Crystal; Space group; System; Theory; Result; observed
InTe; -; nanosheet; LDA; hole effective mass (harmonic mean over directions) 3.764 m₀; -
VMoN2; P-3m1; P-3m1 order with 12% unlike pairs; r²SCAN; density of states N(E) averaged over approximately E_F ± 0.4 eV 0.363 states/eV per atom; -
InSb; Cmcm; -; PBEsol; volume per atom 27.0 Å³ per atom; InSb (F-43m): volume = 34.12 Å³/atom (diffraction)
Na3AsS3; R3c; -; PBE0; calculated bandgap energy 3.80 eV; -
SbB7N8; Pmm2; -; LDA; density of states N(E) averaged over approximately E_F ± 0.4 eV 0.155 states/eV per atom; -
ordered ZnS0.4Se0.6; I-4m2; -; PBE+D3(BJ); hole effective mass (harmonic mean over directions) 0.284 m₀; -
ordered Cd0.5Zn0.5O; R3m; at 2 GPa; PBEsol; volume per atom 13.7 Å³ per atom; -
MoN; P63/mmc; -0.8% biaxial strain in the (0001) plane; PBE; volume per atom 10.0 Å³ per atom; unstrained MoN (P63mc): volume = 10.01 Å³/atom (diffraction)